DFT results

crystal, space group, system, theory, remark, result, measured
Y2FeRh3, P63/mmc, -, r²SCAN, -, density 8.57 g/cm^3; energy relative to competing phases 36 meV per atom; E_coh per atom 5.52 eV/atom; density of states at the Fermi level 0.62 per eV per atom, -
LiAlO2, P3121, -, r²SCAN, -, atomic volume 9.9 Å3/atom, "LiAlO2 (P41212): volume = 10.43 Å³/atom (345 K, diffraction)"
CrCoB, Pnma, -, GGA-PBE, -, formation energy -0.33 eV/atom, -
RhZrTe, F4̄3m, -, GGA-PBE, -, density 8.23 g/cm^3; energy relative to competing phases 184 meV per atom; E_coh per atom 5.43 eV/atom; density of states at the Fermi level 1.41 per eV per atom, -
HfCuGe, P6₃/mmc, no spin, r²SCAN, -, density 11.00 g/cm^3; E_coh per atom 5.19 eV/atom; density of states at the Fermi level 0.31 per eV per atom, -
Ir₂NbAl, P6₃/mmc, -, GGA-PBE, -, formation energy -0.65 eV/atom, -
K2BaSrAs2, P21/m, -, DD-RSH-CAM with spin-orbit coupling, -, calculated DD-RSH-CAM minimum direct gap minus fundamental gap 0.05 eV, -
Na2MoF6, P42/mnm, -, r2SCAN+U, the magnetic order is undecided, total magnetic moment per atom 0.22 μ_B/atom, -
La₄Pb₂Br, I4̄2d, -, GGA-PBE, -, density 7.48 g/cm^3; energy relative to competing phases 98 meV per atom; E_coh per atom 4.22 eV/atom; density of states at the Fermi level 0.99 per eV per atom, -
La₃Pd₃SnP₂, P6₃/mmc, -, r²SCAN, -, total magnetic moment per atom 0.00 μ_B/atom, -
CsLi₂Cl₃, Cmc2₁, -, r2SCAN+rVV10, -, calculated smallest direct gap 6.18 eV, -
SO3, Cc, -, r²SCAN, -, density 2.39 g/cm^3; energy relative to competing phases 17 meV per atom; E_coh per atom 3.97 eV/atom, "SO3 (phase not stated): density = 2.285 g/cm³ (195 K), cohesive energy = 3.8369 eV per atom (298 K)"
LaTa₃O₆, Immm, -, r²SCAN, -, density 10.18 g/cm^3; E_coh per atom 7.36 eV/atom; density of states at the Fermi level 0.247 per eV per atom, -
Li₄TeO₅, I4/m, -, r²SCAN, -, total magnetic moment per atom 0.00 μ_B/atom, -
ordered Cs₀.₅K₀.₅ScI₃, P6̄, -, r2SCAN+rVV10, -, formation energy -1.47 eV/atom, -
RbF, Pm-3m, -, GGA-PBE, -, formation energy -2.55 eV/atom, RbF (Fm-3m): formation enthalpy = -549 kJ/mol (298 K)